Task: estimate the HSE06 result for sulvanite (Cu3VS4) (using the r²SCAN-relaxed structure).
Answer: computed Eg (direct) 2.38 eV

Q: What does rev-vdW-DF2 give for rhombohedral bismuth iron oxide [R3c]?
A: The incompressibility is 111 GPa.
When it is measured, the bulk modulus is 100 GPa (powder, synchrotron XRD in a diamond anvil cell at room temperature).

Task: estimate the HSE06+D3 result for EuZn2P2 [P-3m1].
Answer: lattice parameter a 4.019 angstrom and unit-cell parameter c 6.853 angstrom
As measured, EuZn2P2 (P-3m1) has a = 4.087 Å (trigonal CaAl2Si2-type, experimental lattice parameter from earlier work).

Task: estimate the B3LYP result for Ni3TeO6 (trinickel tellurate) [R3].
Answer: atomic volume 10.7 Å^3/atom
In the lab, it shows a volume of 10.37 Å³/atom (292 K, diffraction).